At the DFT (LDA) level, monoclinic ordered MnPS1.5Se1.5 (space group Cm, No. 8) (-0.5% biaxial strain in the (001) plane) shows a calculated energy band gap of 0.57 eV.

At the SCAN level, Ti3WAl8 (space group Amm2) (remark: doubtful: it includes the strain energy of another functional's geometry) shows a ΔE_f of -0.35 eV atom⁻¹.

At the PET-MAD-S 1.6 (machine-learned potential) level, trigonal TiTa (space group P3m1, No. 156) shows a volume per atom of 18.0 Å³ per atom.

According to DFT-PBEsol, Cs2InAgCl6 double perovskite (space group Fm-3m) (on the lattice of Cs2GdAgCl6) has a calculated energy band gap of 0.89 eV.

At the DFT-PBE level, hexagonal TiWN2 (space group P-6m2, No. 187) shows a DOS within ~0.2 eV of E_F of 0.218 states/eV per atom and a mean carrier speed at the Fermi energy of 2.362 10⁵ m/s.

At the DFT-r2SCAN level, CoNiAu2Sn4 (space group P2/m) shows a ΔE_f of -0.13 eV atom⁻¹.

According to DFT-PBEsol, tetragonal Sr2TiNbO6 (space group P4/mmm, No. 123) (-1.6% biaxial strain in the (110) plane) has a lattice parameter a of 3.956 Å, a c-axis lattice parameter of 7.789 Å, a volumetric mass density of 5.613 g/cc, a mean distance to the closest neighbouring atom of 2.106 Å, a minimum distance from Ti to its nearest neighbors of 1.930 Å and a maximum distance from Ti to its first-shell neighbors of 1.978 Å.

According to PET-OMat-S (machine-learned potential), ScIn3Al2N6 (space group Cm) has a G_VRH of 65.09 GPa, a Young's modulus E in the Hill approximation of 169.0 GPa, a ν_VRH of 0.298, a polycrystalline longitudinal elastic wave velocity v_l of 6.560 km s⁻¹, a transverse acoustic velocity v_T in polycrystalline form of 3.518 km s⁻¹ and an elastic-constant Debye temperature T_D of 486.7 K.

At the DFT-PBEsol level, rhombohedral LaBiAl2O6 (space group R32, No. 155) (at 7.5 GPa) shows a volume per atom of 10.4 Å³ per atom.

At the DFT-PBE level, Pd2Ni2GeSi (space group P-6m2) shows a volume per atom of 13.2 Å³ per atom.

At the DFT-r2SCAN level, trigonal ordered ZrS1.5Se0.5 (space group P3m1, No. 156) (remark: doubtful: it includes the strain energy of another functional's geometry) shows a ΔE_f of -1.73 eV atom⁻¹.

According to DFT-r2SCAN, YSc2AlN4 (space group Cm) has a hole effective mass m_h* harmonically averaged over directions of 0.506 mₑ.

According to SCAN, monoclinic IrPt3Ni4Si8 (space group Pm, No. 6) has a DOS within ~0.4 eV of E_F of 0.255 states/eV per atom.

According to PBEsol+D3, cubic MgAg6Cl8 (space group Fm-3m, No. 225) (remark: doubtful: it includes the strain energy of another functional's geometry) has a ΔE_f of -0.87 eV atom⁻¹.

At the WC level, orthorhombic Ag5CuGaSn (space group Pmm2, No. 25) (+1.5% uniaxial strain along [100]) shows a DOS within ~0.2 eV of E_F of 0.279 states/eV per atom.

At the MACE-MPA-0 (machine-learned potential) level, trigonal ordered Sn0.5Si0.5C (space group P3m1, No. 156) (remark: without LO-TO splitting) shows an ω_max(Γ) of 791 1/cm.

At the DFT (LDA) level, tetragonal CsMn2P2 (space group I4/mmm, No. 139) (spins ferromagnetic) (remark: doubtful: it includes the strain energy of another functional's geometry) shows a ΔE_f of -0.50 eV atom⁻¹.

According to DFT-PBEsol, SnGeSi6O16 (space group C2) has a volume per atom of 15.1 Å³ per atom.

According to DFT-PBEsol, w-BN (space group P6_3mc, No. 186) (+2% uniaxial strain along [11-20]) has a static k value of 6.9. Experimentally, unstrained BN (cubic) has a static permittivity of 7.1 (polycrystal, 298 K, hot-pressed compact of crystallites, infrared reflectivity oscillator analysis).

According to HSE06@PBE, tetragonal AgI (space group P4/nmm) has a calculated lowest direct bandgap of 2.188 eV. In experiments on AgI (P63mc), the band gap is 2.8 eV.

According to MACE-MPA-0 (machine-learned potential), trigonal BeZnSeTe (space group P3m1, No. 156) (-1.5% biaxial strain in the (0001) plane) has a strain energy E_s of 3.876 meV per atom and an avg. in-plane stress (+ = tension) of -1.798 GPa.

At the DFT-PBE level, monoclinic ordered Sc0.625Al0.375N (space group Pm, No. 6) (Pm order with 33% unlike pairs) shows a volume per atom of 10.4 Å³ per atom.

According to DFT-PBE, NbMo2 (space group P-3m1) (on the lattice of WMo2) has a DOS within ~0.2 eV of E_F of 0.511 states/eV per atom and a mean carrier speed at the Fermi energy of 8.363 10⁵ m/s.

According to DFT-PBEsol, Na (space group Im-3m) has a volume per atom of 36.3 Å³ per atom. Measurements on Na (Im-3m) find a volume of 37.98 Å³/atom (78 K, diffraction).